When MoCa₂TeO₈ (P2) is calculated with r2SCAN, the magnetization M is 0.00 μ_B/atom. We ran r2SCAN on the (001) ZnCu₂SiTeSe₃ surface (Cm) and found that its γ_surf is 0.37 J/m2. When Fe4CoAs3Se (Cm) is calculated with r2SCAN, the largest local moment is 2.89 Bohr magnetons, the μ_0M_s is 1.00 T, the abs(P(E_F)) is 48 % and the ferromagnetic stabilization energy relative to the lowest competing magnetic order is 17.8 meV per magnetic atom. We ran r2SCAN+U on Mn₆Zn₂Sb₁₆O₃₃ (P1) and found that its mass per unit volume is 5.36 g/cm3 and its energy relative to competing phases is 31 meV/atom. We ran LDA on Zr₁₂Si₈SeS₃ (P1̄) and found that its E_form is -1.23 eV per atom. We ran r2SCAN+U on TiCu₂O₃ (C2/m) and found that its energy relative to competing phases is 80 meV/atom. When monoclinic CuO (C2/c) is calculated with r2SCAN+U+rVV10, the largest local moment is 0.64 Bohr magnetons, the μ_0M_s is 0.00 T and the ferromagnetic stabilization energy relative to the lowest competing magnetic order is -42 meV per magnetic atom. As measured, it has an ordered moment of 0.68 μB (monoclinic tenorite, AF1 collinear AFM phase, for Cu, neutron diffraction). We ran r2SCAN on Bi₂Pd₁₅La₃ (P6₃/mmc) and found that its average volume per atom is 18.1 Å3/atom. When the (0001) AlGaO₃ surface (R32) is calculated with band alignment (HSE06, as a correction to r2SCAN) (remark: from the mean of two faces 0.3 eV apart), the HSE06 CBO vs. GaN is 1.74 eV, the HSE06 hole injection barrier from GaN is 1.12 eV and the lower of the electron and hole barriers from GaN (HSE06, most stable facet) is 1.12 eV. When CeTl₂O₃ (C2/m) is calculated with r2SCAN, the elastic shear modulus is 19 GPa and the Young modulus is 53 GPa. When the (110) Rh₂W₃SiC surface (Fd3̄m) is calculated with r2SCAN, the γ_surf is 2.60 J/m2. When HfZr2Ge (P42/n) is calculated with PBEsol, the K_0 is 123 GPa.